Simulation summary

With r²SCAN, we obtain for a (110)-oriented ScNbO4 surface (C2/m) (3.7 Å film) a computed smallest valence-to-conduction band gap at the same k-point of 4.503 eV. When bulk ScNbO4 (monoclinic wolframite-type, P2/c) is measured, the band gap is 4.8 eV (powder, UV-vis diffuse reflectance). With HSE, we obtain for a (010)-oriented ordered In0.4Ga0.2Al0.4As surface (Imm2) (8.3 Å film) a computed smallest valence-to-conduction band gap at the same k-point of 1.859 eV. With HSEsol, we obtain for a (10-10)-oriented CdGa2HfO6 surface (P-3m1) (11.9 Å film) a computed smallest valence-to-conduction band gap at the same k-point of 2.687 eV. With HISS, we obtain for RbY2TlS4 (P-6m2) a computed smallest valence-to-conduction band gap at the same k-point of 3.955 eV and a hole effective mass mh* harmonically averaged over directions of 1.001 m_e.